Computed values

Heusler Co2FeSi; r2SCAN+rVV10; spin magnetic moment μS on the cobalt atom 1.53 Bohr magnetons; spin magnetic moment μS on the iron atom 3.10 Bohr magnetons [experiment: ordered moment 1.2 μB (L2_1 full Heusler, for Co, 300 K, XMCD at L2), ordered moment 2.6 μB (L2_1 full Heusler, for Fe, 300 K, XMCD at L2)]